PET-MAD-S 1.6 (machine-learned potential) run on cubic scandium(III) fluoride finished: V/N = 16 Å³ per atom; vs measured: volume = 16.15 Å³/atom (300 K, diffraction)
DFT (PBE) run on In (indium metal), film, in (001) orientation,, about 13 Å thick, with Al for the outermost In finished: computed energy band gap = 0.0 eV
DFT (PBEsol) run on anatase titanium(IV) oxide(110) slab (I41/amd), 8.0 Å film finished: computed energy band gap = 2.6 eV; vs measured: bulk TiO2 (anatase, I41/amd): band gap = 3.2 eV (bulk value)
DFT-LDA run on SiGe (I-4m2), In substituting for Si (next to 2 Ge and 2 Si), 1 in 15 finished: energy of substitution = 0.9 eV
DFT (PBE) run on 6H-ZnS (P63mc), (10-10) surface, 4.4 Å film finished: electron affinity (EA) = 4.2 eV; vs measured: ZnS (phase not stated): electron affinity = 3.82 eV (300 K)
DFT (PBE) run on VO2 (vanadium(IV) oxide) (Pnma), (010) facet, 5.8 Å film finished: mean NN distance = 1.781 angstrom, slab thickness d between the centres of the outermost atoms = 5.013 angstrom, closest atom–atom distance = 1.773 angstrom
DFT (PBE) run on BiSb7Te3Se3 (Cm) finished: mean separation ⟨d⟩ between bismuth and its 3 closest neighbors = 2.996 angstrom, mean separation ⟨d⟩ between antimony and its 3 closest neighbors = 2.943 angstrom
PBE+D4 run on zinc-blende ZnO(110) slab, 11.5 Å film finished: electron affinity (EA) = 4.9 eV; vs measured: ZnO (P63mc): electron affinity = 4.35 eV (approximate)
revPBE run on rock-salt vanadium(IV) carbide(001) slab (Fm-3m), 14.4 Å film finished: density of states within about 0.2 eV of the Fermi energy = 0.575 states/eV per atom
DFT (PBE) run on Nb3W2Mo (P3m1) finished: unit cell dimension a = 4.564 angstrom, lattice constant c = 5.604 angstrom, mass per unit volume = 12.19 g/cm^3, mean NN distance = 2.784 angstrom, closest atom–atom distance = 2.780 angstrom
DFT (r2SCAN) run on MoN (P63/mmc) finished: V/N = 10 Å³ per atom; vs measured: MoN (P63mc): volume = 10.01 Å³/atom (diffraction)
r2SCAN+D3(BJ) run on 2H-gallium monosulfide, two-dimensional crystal, 1 layer (remark: doubtful: it includes the strain energy of another functional's geometry) finished: formation energy from the elements = -0.8 eV per atom
PET-OMat-S (machine-learned potential) run on CoZrP2(100) slab (P4/nmm), 7.2 Å film finished: surface energy γ = 1.6 J m-2
DFT-LDA run on NiAl (R-3m), (10-10) surface, 7.0 Å film finished: density of states within about 0.2 eV of the Fermi energy = 0.520 states/eV per atom
DFT (PBEsol) run on ScIn3Al2N6 (Cm) finished: mean separation ⟨d⟩ between aluminum and its 4 closest neighbors = 1.953 angstrom
DFT-LDA run on Al4As2PSb (Pm) finished: computed energy band gap = 0.6 eV